DFT results

magnesium silicide (Pnma, no. 62)
functional: PBEsol
volume per atom: 19.4 Å³ per atom
measured: Mg2Si (Fm-3m): volume = 21.22 Å³/atom (diffraction)

AlBaSrZn (R3m, no. 160), substitutional lanthanum on the strontium site (La$_\text{Sr}$), sublattice concentration 1/7
functional: r2SCAN+SOC
D(E) averaged from about 0.4 eV below to about 0.4 eV above E$_F$: 0.909 states/eV per atom

Ta3V2C5 (C2/m), (100) surface, 8.9 Å film
functional: PBEsol
work function: 4.23 eV

C$_2$Si$_3$Ta$_2$Zr$_4$ (C2, no. 5)
functional: HSE03+SOC
D(E) averaged from about 0.4 eV below to about 0.4 eV above E$_F$: 0.337 states/eV per atom
mixing enthalpy with respect to C2/m Zr$_4$Ta$_2$C$_5$ and C2/m Zr$_4$Ta$_2$Si$_5$: 213.1 meV atom⁻¹